CO (P213): calculated and measured properties

### Lattice constant a
| source | value | notes |
|---|---|---|
| rVV10 | 5.427 Å | calculated |
| expt. | 5.64 Å | cubic |
| expt. | 5.63 Å | cubic, molecular centres on fcc lattice, below 62 K |
| expt. | 5.641 Å | cubic |
| expt. | 5.647 Å | α |

### Highest zone-center phonon (calculated without LO-TO splitting)
| source | value | notes |
|---|---|---|
| vdW-DF-C09 | 2064 cm⁻¹ | calculated |
| rVV10 | 2107 cm⁻¹ | calculated |
| r2SCAN+rVV10 | 2184 cm⁻¹ | calculated |
| rev-vdW-DF2 | 2123 cm⁻¹ | calculated |
| vdW-DF3-opt2 | 2116 cm⁻¹ | calculated |
| expt. | 2139 cm⁻¹ | Raman scattering |

### Density
| source | value | notes |
|---|---|---|
| rVV10 | 1.164 g/cm³ | calculated |
| r2SCAN+rVV10 | 1.16 g/cm³ | calculated |
| expt. | 1.05 g/cm³ | solid, corrected to 0 K |
| expt. | 1.028 g/cm³ | α, 21 K |